Computed values

SrNi2As2 (I4/mmm) | PET-OMAD-S (machine-learned potential) | average volume per atom 17 Å³/atom
ZrWGeSi3 (Amm2) | PET-OMAD-S (machine-learned potential) | average volume per atom 15 Å³/atom
Ni2In3 (P-3m1) | PET-OMat-S (machine-learned potential) | average volume per atom 18 Å³/atom; vs experiment: volume 17.65 Å³/atom (diffraction)
GaAl6SbAs6 (Imm2) | GFN1-xTB (tight binding) | average volume per atom 23 Å³/atom
GdYO2 (R3m), -2% biaxial strain in the (0001) plane | PBE | average volume per atom 19 Å³/atom
ordered ZnS0.5Te0.5 (P3m1), at 1.5 GPa | Stillinger-Weber (force field) | average volume per atom 24 Å³/atom
ordered Sc0.5Ga0.5N (P3m1) | SevenNet-0 (machine-learned potential) | average volume per atom 13 Å³/atom
Mn5Rh8C4 (Amm2) | PBE | average volume per atom 12 Å³/atom
MgPb3ZnTe5 (Cm) | SevenNet-l3i5 (machine-learned potential) | average volume per atom 34 Å³/atom
stannite Cu2ZnSnS4, -0.8% biaxial strain in the (001) plane | PBE | average volume per atom 20 Å³/atom; vs experiment: unstrained Cu2ZnSnS4 (I-4): volume 20.02 Å³/atom (293 K, diffraction)
L11 PtAg (R-3m) | EAM (force field) | average volume per atom 15 Å³/atom
ordered GaAs0.5P0.5 (Cm), +1% uniaxial strain along [001] | PBEsol | average volume per atom 21 Å³/atom
PtNi (P-3m1) | PBEsol | average volume per atom 13 Å³/atom
TiSiO4 (Pnc2), -1% biaxial strain in the (001) plane | SevenNet-l3i5 (machine-learned potential) | average volume per atom 9 Å³/atom
In2GaTe2Se (Immm), at 1 GPa | PET-OMat-S (machine-learned potential) | average volume per atom 27 Å³/atom
ordered Ta0.5Nb0.5W (F-43m) | PET-OMat-S (machine-learned potential) | average volume per atom 17 Å³/atom
InGaNAs (R3m), -1% biaxial strain in the (0001) plane | PBE | average volume per atom 19 Å³/atom
ordered ZnSe0.8Te0.2 (I-4m2), +2% biaxial strain in the (100) plane | PBE+D3(BJ) | average volume per atom 25 Å³/atom
ordered Ga0.125Al0.875 (Cmmm), -2% uniaxial strain along [010] | MACE-MPA-0 (machine-learned potential) | average volume per atom 17 Å³/atom
WMo7N8 (P3m1) | PET-OMat-S (machine-learned potential) | average volume per atom 10 Å³/atom
La3YAl4O12 (Im-3m), at 12 GPa | PBEsol | average volume per atom 10 Å³/atom
MgSr2TeO6 (P4/mmm), P4/mmm order with 67% unlike pairs | PET-OMAD-S (machine-learned potential) | average volume per atom 13 Å³/atom
K2HI (P4/mmm), at 1 GPa | PET-OMat-S (machine-learned potential) | average volume per atom 30 Å³/atom
Ba2LaNbO6 (C2/m) | AM05 | average volume per atom 16 Å³/atom; vs experiment: volume 15.61 Å³/atom (300 K, diffraction)
NbSi (Cmmm) | r²SCAN | average volume per atom 16 Å³/atom
PbGe7 (P3m1), +1% uniaxial strain along [0001] | SevenNet-0 (machine-learned potential) | average volume per atom 26 Å³/atom
BaTiO3 (Amm2) | PBE | average volume per atom 14 Å³/atom; vs experiment: volume 12.87 Å³/atom (diffraction)
NaZnVO4 (Cmcm) | PBE+U | average volume per atom 13 Å³/atom
PtPd4CoSi3 (Pm) | RPBE | average volume per atom 14 Å³/atom
ZrTaNb4N6 (P3m1) | PBE | average volume per atom 11 Å³/atom
Mn3Co3In2 (P-4m2) | PBEsol | average volume per atom 14 Å³/atom
MnIn2O4 (Fd-3m) | PBEsol | average volume per atom 13 Å³/atom